| Formula | Symmetry | System | Method | Remark | Result | lab value |
|---|---|---|---|---|---|---|
| TlPdF3 | Pm-3m | neutral Tl-on-Pd antisite, 40-atom cell, from the pure elements | PET-MAD-S 1.6 (machine-learned potential) | - | defect formation energy -1.3 eV | - |
| orthorhombic SrMgSi | Pnma, #62 | La at the Sr position, substitution level 1/16 | HSE06 | doubtful: a missing or small moment may come from starting with too little spin, or none | calculated energy gap between occupied and unoccupied states 0.000 eV | - |
| tetragonal Sc2In3 | P4/m, #83 | - | HSE06 | - | calculated energy band gap 0.0 eV | - |
| tetragonal Hf2CN | P4/nmm, #129 | (100) surface, d_slab = 9.7 Å | r2SCAN | - | E_vac − E_F 3.2 eV | - |
| orthorhombic CaIrAu | Imma, #74 | - | r2SCAN+rVV10 | - | volume per atom 19 Å³/atom | - |
| tetragonal HfZrAg | I4mm, #107 | - | LDA | - | DOS within ~0.2 eV of E_F 0.544 states/eV per atom; ⟨v_F⟩ 4.277 10⁵ m/s | - |
| orthorhombic ordered AlP0.2Sb0.8 | Imm2, #44 | - | WC | - | volume per atom 27 Å³/atom | - |
| theta-Al2O3 | - | (100) surface, d_slab = 11.5 Å | PBEsol | - | E_vac − E_VBM 7.0 eV | - |
| monoclinic La8RuIrPt2 | P2/m, #10 | Au at the Pt position, substitution level 1/8 | MACE-MPA-0 (machine-learned potential) | - | substitution energy E_sub 1.1 eV | - |
| B8 MgTe | - | Ta at the Mg position, substitution level 1/36 | PET-OMat-S (machine-learned potential) | - | substitution energy E_sub 2.8 eV | - |
| orthorhombic Mg3Ag3Zn2 | Immm, #71 | (010) surface, d_slab = 11.2 Å | HSE06 | - | E_vac − E_F 4.1 eV | - |
| Pt6Ge3Si | C2/m | neutral Pt vacancy (next to 3 Ge, 4 Pt and 2 Si), 30-atom cell | optB88-vdW | - | DOS within ~0.4 eV of E_F 0.358 states/eV per atom | - |
| monoclinic ScCu9In2 | C2/m, #12 | - | HSE12s | - | DOS within ~0.4 eV of E_F 0.398 states/eV per atom | - |
| orthorhombic Cs2Ni3Te4 | Fmmm, #69 | - | r2SCAN | - | volume per atom 32 Å³/atom | - |
| tetragonal Mn2Hg5 | P4/mbm, #127 | (100) surface, d_slab = 4.9 Å | HSEsol | - | E_vac − E_F 4.2 eV | - |
| monoclinic Mg3MoN4 | C2/m, #12 | neutral missing N atom (site 2 of 3), calculated in a cell of 48 atoms | DD-r2SCANH | - | calculated energy gap between occupied and unoccupied states 1.893 eV; net spin magnetic moment per cell 1 Bohr magnetons | - |
| triclinic SrAu11Cu | P-1, #2 | neutral missing Au atom (next to 10 Au), calculated in a cell of 26 atoms | r2SCAN | - | avg. 1NN radial relaxation around the defect (+ outward, − inward) -0.117 Å; max. displacement of host atoms 0.230 Å | - |
| monoclinic Lu2Si2O7 | P2_1/c, #14 | neutral interstitial He, calculated in a cell of 44 atoms | DD-r2SCANH | - | calculated width of the largest electronic gap close to E_F 8.531 eV; calculated energy gap between occupied and unoccupied states 8.531 eV | undoped Lu2Si2O7 (C2/m): optical gap = 7.15 eV (10 K, exciton peak in synchrotron VUV luminescence excitation) |
| γ-Y2Si2O7 | - | B at the Si position, substitution level 1/8 | r2SCAN | - | lattice parameter a 4.665 Å; cell length b 10.82 Å; c 5.572 Å; mean distance between the dopant and its 4 nearest neighbours 1.477 Å; volumetric strain based on volume per atom -1.412 % | - |
| cubic Laves phase LaPt2 | - | Ni at the Pt position, substitution level 1/16 | vdW-DF3-opt2 | - | DOS within ~0.4 eV of E_F 0.536 states/eV per atom | - |
| cubic CsCdCl3 | - | neutral missing Cd atom, calculated in a cell of 40 atoms | r2SCAN | - | avg. 1NN radial relaxation around the defect (+ outward, − inward) 0.158 Å; max. displacement of host atoms 0.158 Å | - |
| tetragonal CoPt | P4/nmm, #129 | (100) surface, d_slab = 10.7 Å | HSE06 | doubtful: it includes the strain energy of another functional's geometry | surface energy 1.4 J/m^2 | - |
| tetragonal HfCo2Ni2Ga3 | P-4m2, #115 | - | PBEsol | - | optical reflectance for 589 nm light 48.56 %; refractive index at a wavelength of 589 nm 3.412; Im(ñ) at 589 nm 2.658; refractive index at a wavelength of 193 nm 1.725; Im(ñ) at 193 nm 2.367 | - |
| tetragonal LaAg4Al2 | I4/mmm, #139 | (100) surface, d_slab = 7.0 Å | PBEsol | - | E_vac − E_F 4.0 eV | - |
| tetragonal TaTiNb2Zn12 | I4/mmm, #139 | - | HSE06 | - | calculated energy band gap 0.0 eV | - |
| monoclinic CsKZnSn | P2_1/m, #11 | - | CAM-B3LYP | doubtful | calculated width of the largest electronic gap close to E_F 3.066 eV; calculated energy gap between occupied and unoccupied states 3.066 eV | - |
| tetragonal GaSn2Sb | I-42d, #122 | (110) surface, d_slab = 4.5 Å | MS-B86bl | doubtful: it includes the strain energy of another functional's geometry | surface energy 0.5 J/m^2 | - |
| TiPdIn | - | (10-10) film, about 8 Å thick, with Ga for the outermost In | optB88-vdW | - | DOS within ~0.2 eV of E_F 0.965 states/eV per atom | - |
| monoclinic Li2CuO2 | C2/m, #12 | Mg at the Li position, substitution level 1/12 | PBE0 | doubtful | calculated width of the largest electronic gap close to E_F 2.035 eV | - |
| tetragonal BaIrRhB2 | I-4m2, #119 | - | SevenNet-l3i5 (machine-learned potential) | without LO-TO splitting | top zone-centre optical mode 560 cm⁻¹ | - |
| tetragonal V4N3 | I4/mmm, #139 | Ti at the vanadium position (5-fold site), substitution level 1/20 | PBEsol+DMFT | - | maximum PM-phase persistent d-shell moment 0.368 Bohr magnetons; max. instantaneous d moment 1.819 Bohr magnetons | - |
| tetragonal NbPdZn2 | P4/mmm, #123 | (110) surface, d_slab = 4.1 Å | PBEsol+DMFT | - | maximum PM-phase persistent d-shell moment 0.366 Bohr magnetons; max. instantaneous d moment 1.865 Bohr magnetons; quasiparticle mass enhancement factor m*/m_b 1.194 | - |